First-principles data

Bi [Im-3m] by MACE-MPA-0 (machine-learned potential) → cell volume per atom 31.4 A^3/atom; vs experiment: Bi (R-3m): volume 35.38 Å³/atom (diffraction)
epsilon-ZrH2 [I4/mmm], P = 12 GPa by GGA-PBEsol → c-axis resistivity–mean free path product 17.54 10⁻¹⁶ Ω m²